We ran r²SCAN on the (1 0 0) In5P2As3 surface (C2, #5) (4.7 Å slab) and found that its ionization potential (IP) is 4.89 eV.
We ran r2SCAN+rVV10 on a neutral vacancy on the potassium sublattice in KCu2TaSe4 (Pm, #6) (32-atom supercell, elemental reference states) and found that its E_form is 3.40 eV.
When the neutral calcium self-interstitial in Rb2CaCdF6 (Fm-3m, #225) (40 atoms per supercell) is calculated with GGA-PBEsol (remark: doubtful), the net spin magnetic moment per cell is 0.245 Bohr magnetons and the maximum site-projected spin moment is 0.016 Bohr magnetons.
When delafossite copper(I) aluminate (R-3m, #166) is calculated with HSE, the lattice constant a is 2.855 angstrom, the unit-cell parameter c is 16.93 angstrom, the ρ_calc is 5.108 g cm⁻³, the mean NN distance is 1.873 angstrom and the mean nearest-neighbour (NN) distance of copper for a coordination number of 2 is 1.861 angstrom. As measured, it has a = 2.857, c = 16.939 Å (delafossite) and a density of 5.104 g/cm³ (rhombohedral, X-ray).
We ran r²SCAN on the (11-20) Pb3Sn2Se4Te surface (R3m, #160) (8.6 Å slab) and found that its EA is 3.52 eV.
We ran PBEsol+DMFT on the (0 1 0) CoCrP2 surface (P21/m, #11) (9.2 Å slab) and found that its computed bandgap is 0.00 eV.
We ran TM on the (10-10) HfZrSn surface (P-62m, #189) (6.7 Å slab) and found that its WF is 3.97 eV.
When a neutral copper-on-silver antisite in AgCu2 (Fd-3m, #227) (48 atoms per supercell) is calculated with HSE, the density of states N(E) averaged over approximately EF ± 0.4 eV is 0.232 states/eV per atom.
When D019 Fe3Ga (P63/mmc) is calculated with AM05+SOC, the density of states N(E) averaged over approximately EF ± 0.4 eV is 0.806 states/eV per atom, the maximum site-projected spin moment is 2.257 Bohr magnetons and the maximum on-site orbital magnetic moment (absolute value) is 0.058 Bohr magnetons. In the lab, Fe3Ga (Fm-3m) shows an ordered moment of 2.5 μB (for Fe).
When titanium substituting for hafnium in hafnium diantimonide (P4/nmm, #129) (1/8 substitution) is calculated with r²SCAN, the lattice constant a is 4.110 angstrom, the unit-cell parameter c is 8.533 angstrom, the average distance from the dopant site to its 9 nearest neighbors is 3.024 angstrom and the per-atom volume change ΔV/V0 is -0.804 %.
When Ag8SbAs2 (C2/m, #12) is calculated with r²SCAN, the density of states N(E) averaged over approximately EF ± 0.4 eV is 0.223 states/eV per atom.
We ran DD-r2SCANH on selenium substituting for molybdenum (site 2 of 2) in beta′-molybdic oxide (1/8 substitution) and found that its computed largest spacing between adjacent energy levels near the Fermi level is 3.638 eV and its computed energy gap between occupied and unoccupied states is 3.638 eV. When undoped MoO3 (orthorhombic alpha-MoO3, Pnma) is measured, the band gap is 3.2 eV.
We ran HSE on CaPdCuGa2 (I-4m2, #119) and found that its computed bandgap is 0.00 eV.
When ZnBa2CuO4 (P4/mmm, #123) is calculated with r²SCAN, the lattice constant a is 3.882 angstrom, the unit-cell parameter c is 9.300 angstrom, the ρ_calc is 5.540 g cm⁻³, the mean NN distance is 2.065 angstrom and the mean nearest-neighbour (NN) distance of zinc for a coordination number of 2 is 1.758 angstrom.
We ran BEEF-vdW on a neutral Ta vacancy in TaZnAl2 (P4/mmm) (32-atom cell, from the pure elements) and found that its E_form is -0.24 eV.
We ran PET-OMat-S (machine-learned potential) on bismuth substituting for tin in a sheet of TiNiSnS3 (1/6 substitution) and found that its energy of substitution is 0.21 eV.
We ran HSE on KSO4 (P-1, #2) (remark: doubtful: it relaxed to a cell whose proportions differ from the given one's by over 8%) and found that its computed bandgap is 6.65 eV.
When Sc3GaN4 (P-43m, #215) is calculated with GGA-PBEsol, the strong-absorption onset (α = 10 μm⁻¹) is 3.221 eV, the spectral reflectance at 589 nm is 23.68 %, the 589 nm refractive index is 2.895, the imaginary refractive index (589 nm) is 0.001, the 193 nm refractive index is 2.062 and the imaginary refractive index (193 nm) is 1.980.
When the neutral oxygen self-interstitial in ScIn2GaO6 (Cm, #8) (30-atom supercell, elemental reference states) is calculated with r²SCAN, the E_form is 1.26 eV.
When arsenic substituting for phosphorus (next to 4 In) in In2AlN2P (Pm, #6) (1/4 substitution) is calculated with DFT-LDA (remark: doubtful: it includes the strain energy of another functional's geometry), the energy of substitution is 0.53 eV.
When a neutral vacancy on the nitrogen sublattice (next to 3 Nb and 3 Ti) in TiNbWN3 (P3m1, #156) (24-atom supercell, elemental reference states) is calculated with HSE (remark: doubtful: it includes the strain energy of another functional's geometry), the E_form is 4.49 eV.
We ran HSE on the (001) surface of BaMoO4 (P21/m) (14.9 Å film) and found that its computed bandgap is 5.68 eV. In experiments on bulk BaMoO4 (scheelite, I41/a), the optical gap is 4.5 eV (powder, ball-milled 5 h at 500 rpm, crystallite size 24 nm, UV-Vis absorption).
When a neutral Mo-on-Se antisite (site 4 of 4) in NbWMo2Se8 (Imm2) (24-atom cell, from the pure elements) is calculated with HSE (remark: doubtful: it includes the strain energy of another functional's geometry), the E_form is 3.74 eV.
We ran r²SCAN on Sc substituting for Nb in rhombohedral KNbO3 (R3m) (1 in 7) and found that its computed largest spacing between adjacent energy levels near the Fermi level is 2.393 eV and its computed energy gap between occupied and unoccupied states is 0.000 eV.
We ran rev-vdW-DF2 on 1T-niobium(IV) telluride and found that its density of states N(E) averaged over approximately EF ± 0.4 eV is 0.630 states/eV per atom.
We ran GW (G0W0@r2SCAN) on bromine substituting for sulfur (site 2 of 3) in γ-lithium tetrathiophosphate (1/16 substitution) and found that its computed largest spacing between adjacent energy levels near the Fermi level is 2.379 eV and its computed energy gap between occupied and unoccupied states is 2.379 eV.
We ran GGA-PBEsol on ScRu2Bi (Fm-3m, #225) and found that its bulk elastic modulus is 177 GPa.
When the (100) surface of Zn4O3S (I-42m) (11.9 Å film) is calculated with vdW-DF2, the EA is 4.99 eV.
We ran r²SCAN on a neutral vacancy on the potassium sublattice in K2ZnTe2 (C2/c, #15) (30 atoms per supercell) and found that its average outward relaxation of the first-neighbor shell around the defect is -0.001 angstrom and its maximum host-atom displacement Δr_max is 0.155 angstrom.
We ran SevenNet-l3i5 (machine-learned potential) on NiSnBi (R-3m) and found that its C44 is 3.96 GPa, its Hill-averaged Poisson ratio is 0.402, its polycrystalline longitudinal elastic wave velocity vl is 2.315 km s⁻¹, its transverse sound velocity vt of the polycrystalline aggregate is 0.935 km s⁻¹ and its Debye temperature from elastic constants is 109.7 K.
We ran r²SCAN on ZrCu2Zn10 (P-1, #2) and found that its density of states N(E) averaged over approximately EF ± 0.4 eV is 0.267 states/eV per atom.
We ran HSE on NaAcPo2 (R-3m, #166) and found that its atomic volume is 39.3 Å^3/atom.